First-principles data

Formula  Symmetry  Case  Method  Remark  Result  observed
PbBi6O4(PO4)4(001) slab  No. 2  against: InP  band alignment (HSE06, as a correction to r2SCAN)  about 0.9 eV more on a face of like energy  barrier height for electron injection from InP (HSE06) 1.68 eV  -
SnGeAs  R-3m  -  r2SCAN+rVV10  -  formation enthalpy 0.0 eV/atom  -
Mg11BeSnSi11As24(110) slab  No. 1  -  DFT (r2SCAN)  may be polar  γ_surf 0.8 J/m2  -
Sc(O2)(OH)·3H2O  No. 8  -  r2SCAN+rVV10  -  formation enthalpy -1.4 eV/atom  -
antifluorite rubidium selenide  -  -  r2SCAN+rVV10  -  G 7 GPa; elastic modulus 17 GPa  -
magnesium tungsten oxide (Mg4W3O14)  No. 2  -  r2SCAN+U  -  G 62 GPa; elastic modulus 159 GPa  -
MnGa14SiAs16  Cm  (011) surface  DFT (r2SCAN)  -  γ_surf 0.7 J/m2  -
yttrium nickel germanide (Y3Ni8Ge8)  No. 139  compare: mixture  RPBE against the same mixture relaxed again  -  RPBE energy relative to the mixture of competing phases 51 meV/atom  -
monoclinic CoGe  C2/m  (31-1) surface  PET-MAD  -  non-dissociative H2 adsorption energy for structures optimised and evaluated with a machine-learning interatomic potential -0.55 eV  -
Zr2N2Po  No. 62  -  r2SCAN+rVV10  -  formation enthalpy -1.6 eV/atom  -
lithium magnesium vanadium oxide (LiMg6V6O13)  No. 148  -  DFT (r2SCAN)  -  G 116 GPa; elastic modulus 286 GPa  -
gallium phosphate (GaPO4)  No. 14  -  hybrid DFT (HSE06)  -  theoretical energy band gap 6.7 eV  GaPO4 (P3121): band gap 7.1 eV